First-principles data

According to PBEsol, 2H-CuAlO2 [#194] (-3.6% biaxial strain in the (0001) plane) has an atomic volume of 9.3 A^3/atom. Experiment gives unstrained CuAlO2 (P63/mmc) a volume of 9.99 Å³/atom (diffraction).
At the PBEsol level, CaMgF4 [#65] shows an atomic volume of 13.3 A^3/atom.